crystal, space group, case, theory, remark, ω_max(Γ) [1/cm], experiment
Ru2PdPtSi2, P-6m2, -, MACE-MPA-0 (machine-learned potential), without LO-TO splitting, 332, -
PbSb2O6-type CaSb2O6, P-31m, -, DFT-PBEsol, without LO-TO splitting, 648, -
copper(II) oxide (CuO), P42/mmc, +2% strain applied along the [110] axis, DFT-PBE, without LO-TO splitting, 517, "unstrained CuO (monoclinic (tenorite), C2/c): highest zone-centre phonon 625 cm⁻¹ (powder, 300 K, Raman spectroscopy)"
AlBNP, P-6m2, -, PBE+D3, without LO-TO splitting, 1025, -
SnSi3C4, P3m1, under biaxial strain of +1.5% in the (0001) plane, DFT-PBEsol, without LO-TO splitting, 879, -
TiNb4VN6, Pmm2, -, PET-OMAD-S (machine-learned potential), without LO-TO splitting, 613, -
Mg2CdZnO4, P3m1, +4.5% shear strain between [1-100] and [0001], MACE-MPA-0 (machine-learned potential), without LO-TO splitting, 567, -
Au3InBi, P2/m, -, SevenNet-l3i5 (machine-learned potential), without LO-TO splitting, 127, -